crystal  symmetry  case  observed  method  result
SrCuSeF  P4/nmm, No. 129  -  volume 18.25 Å³/atom (diffraction)  PET-MAD-S 1.6 (machine-learned potential)  volume per atom 18.2 A^3/atom
Nb2Mo5  I4/mmm, No. 139  under uniaxial strain of +0.8% in the [110] direction  -  r²SCAN  density of states within about 0.2 eV of the Fermi energy 0.508 states/eV per atom; strain-induced change in total energy 0.758 meV atom⁻¹; σ_uniaxial (tensile > 0) 1.836 GPa
BeZn2Se2Te  P3m1, No. 156  -  -  LDA  conduction-band effective mass 0.12 m_e
Hf4N3  R-3m  +3% biaxial strain in the (0001) plane  -  WC  density of states within about 0.2 eV of the Fermi energy 0.362 states/eV per atom
Ga2InPAs2  P3m1, No. 156  -1.5% isotropic strain within the (0001) plane  -  r²SCAN  volume per atom 23.2 A^3/atom
V2Co  P-3m1  -  -  GGA-PBEsol  ΔEf -0.11 eV per atom
Pt5Zn3  Pbam, No. 55  -  -  PET-OMAD-S (machine-learned potential)  lowest zone-center optical phonon frequency (negative if imaginary) 44.17 cm^-1
Pt3Au  Pm-3m  -  -  r²SCAN  ΔEf 0.06 eV per atom